DFT results

PBE+U predicts that BiNi$_{7}$O$_{12}$ (bismuth nickel oxide) (Cm) has a net magnetization of 0.35 μ_B/atom.
SCAN gives H$_{2}$ZrMoO$_{6}$ (R$\bar{3}$) a calculated VBM–CBM gap of 1.78 eV.
PBE0@PBE gives a free-standing 2D crystal of BiSbS$_{3}$ a calculated VBM–CBM gap of 1.80 eV.
PBE+D3(BJ) predicts that tetragonal KNbO$_{3}$ ((001) plane strained biaxially by -2.4%) (remark: doubtful: it relaxed to a cell whose proportions differ from the given one's by over 8%) has a mean atomic volume of 13.0 Å^3/atom. In experiments on unstrained KNbO3 (P4mm), the volume is 12.98 Å³/atom (diffraction).
PET-OMat-S (machine-learned potential) predicts that Ta$_{2}$CoCu intermetallic (P4/mmm) has a mean atomic volume of 14.6 Å^3/atom.
LDA gives MnFe$_{2}$Co$_{2}$Ni$_{7}$ intermetallic (Pmmm) (remark: doubtful: it includes the strain energy of another functional's geometry) a formation energy of 0.02 eV per atom.
r²SCAN gives WSTe (P6$_{3}$mc) a calculated direct band gap of 1.646 eV.
GGA-PBE gives ordered Mg$_{0.5}$Zn$_{0.5}$ (Pm$\bar{3}$m) a calculated VBM–CBM gap of 0.00 eV. Experiment gives Mg0.5Zn0.5 (phase not stated) a band gap of 0 eV (metallic, no gap).
r²SCAN gives ordered W$_{0.75}$Mo$_{0.25}$O$_{3}$ (Pmm2) ((001) plane strained biaxially by -1.6%) a mean atomic volume of 13.8 Å^3/atom.
GGA-PBE gives B20 PtAl (P2$_{1}$3) (under an applied pressure of 8 GPa) (remark: doubtful) a density of states N(E) averaged over approximately E$_{F}$ ± 0.2 eV of 0.157 states/eV per atom.
LAK gives ordered ZrS$_{0.5}$Se$_{1.5}$ (C2) a directionally averaged hole effective mass (harmonic mean) of 2.458 m₀.
GGA-PBE predicts that ordered LiTa$_{0.5}$Nb$_{0.5}$O$_{3}$ (R$\bar{3}$) ((10$\bar{1}$0) plane strained biaxially by -2%) has a strain energy of 9.098 meV per atom and a mean biaxial stress (tension positive) of -6.468 GPa.
PBE0@PBE predicts that InAlN2 (Pna21) has a calculated direct band gap of 3.376 eV. In experiments on Al0.5In0.5N (alloy, wurtzite, P63mc), the optical gap is 2.56 eV (film, sputtered on sapphire, degenerate n-type 10^20-10^21 cm-3, Burstein-Moss shifted).
MS2 gives ordered Ga$_{0.625}$Al$_{0.375}$N (Cm) (Cm atomic arrangement with 50% mixed pairs) a calculated VBM–CBM gap of 2.59 eV.
MACE-MPA-0 (machine-learned potential) gives Ag2H6SeSO10 (P1) a B$_{0}$ of 22 GPa.
WC gives rock salt InN (Fm$\bar{3}$m) (keeping the HfN lattice) a B$_{0}$ of 279 GPa. In experiments on unstrained InN (Fm-3m), the bulk modulus is 170 GPa.
LDA gives AuCuO (gold copper oxide) (Cmme) (under an applied pressure of 6 GPa) a calculated VBM–CBM gap of 0.00 eV.
AM05 predicts that ordered W$_{0.2}$Mo$_{0.8}$As$_{0.6}$P$_{0.4}$ (Cm) ((010) plane strained biaxially by +2%) has a density of states N(E) averaged over approximately E$_{F}$ ± 0.2 eV of 0.479 states/eV per atom.
PBE0@PBE gives ordered NaTa$_{0.5}$Nb$_{0.5}$O$_{3}$ (P4/mmm) a calculated direct band gap of 4.399 eV.
GGA-PBEsol predicts that CaCu5-type LaCo$_{5}$ (P6/mmm) ((11$\bar{2}$0) plane strained biaxially by -1.2%) has a density of states N(E) averaged over approximately E$_{F}$ ± 0.2 eV of 1.591 states/eV per atom, a spin polarisation in the vicinity of the Fermi level of -78.36 %, a maximum local spin moment of 1.453 μ_B, a strain energy of 2.326 meV per atom and a mean biaxial stress (tension positive) of -2.262 GPa. In the lab, unstrained LaCo5 (P6/mmm) shows an ordered moment of 1.6 μB (for Co, 293 K, time-of-flight neutron powder diffraction).
GFN1-xTB (tight binding) predicts that diamond-cubic Ge has a mean atomic volume of 24.4 Å^3/atom. When it is measured, the volume is 22.64 Å³/atom (298 K, diffraction).
GGA-PBEsol predicts that Li2PtIn (F-43m) has a density of states N(E) averaged over approximately E$_{F}$ ± 0.2 eV of 0.364 states/eV per atom and a ⟨v$_{F}$⟩ of 8.562 10⁵ m/s.
r²SCAN predicts that Zn4GeSiO8 (I-4) (remark: without LO-TO splitting) has a highest phonon wavenumber at q = 0 (without LO–TO splitting) of 899 1/cm.
GGA-PBE predicts that ordered ZnSn$_{0.5}$Si$_{0.5}$O$_{3}$ (R3) ((0001) plane strained biaxially by +1.2%) has an electron effective mass m* of 0.23 m₀.
GGA-PBE predicts that cubic BaZrO$_{3}$ (Pm$\bar{3}$m) has a mean atomic volume of 15.1 Å^3/atom. In the lab, BaZrO3 (Pm-3m) shows a volume of 14.73 Å³/atom (diffraction).
GGA-PBE gives NbRuCoNi intermetallic (Pmmm) a net magnetization of 0.25 μ_B/atom.
WC predicts that wurtzite InP (P63mc) (+1% biaxial strain in the (0001) plane) has a strain energy of 2.179 meV per atom and a mean biaxial stress (tension positive) of 1.340 GPa.
RPBE gives ordered Mg$_{0.75}$Zn$_{0.25}$S (Pm$\bar{3}$m) ((001) plane strained biaxially by -0.75%) a strain energy of 0.996 meV per atom and a mean biaxial stress (tension positive) of -1.099 GPa.
EAM (force field) gives PtAgCu2 (R-3m) a C$_{44}$ of 34.94 GPa, a Hill-averaged Poisson ratio of 0.361, a longitudinal sound velocity v$_{l}$ (polycrystalline) of 3.872 km/s, a polycrystalline shear wave velocity of 1.806 km/s and a Debye temperature from elastic wave velocities of 252.3 K.
SCAN predicts that MnFeNi$_{2}$ intermetallic (P4/mmm) has a density of states N(E) averaged over approximately E$_{F}$ ± 0.2 eV of 0.666 states/eV per atom, a ⟨v$_{F}$⟩ of 4.334 10⁵ m/s, a spin polarisation in the vicinity of the Fermi level of -55.01 % and a maximum local spin moment of 3.667 μ_B.
GGA-PBE gives BiTiO$_{3}$ (bismuth titanium oxide) (Pm$\bar{3}$m) a density of states N(E) averaged over approximately E$_{F}$ ± 0.2 eV of 0.480 states/eV per atom.
SevenNet-0 (machine-learned potential) gives hcp Ag (P63/mmc) (+1.5% biaxial strain in the (11-20) plane, other dimensions held) a strain energy of 4.710 meV per atom and a mean biaxial stress (tension positive) of 2.663 GPa.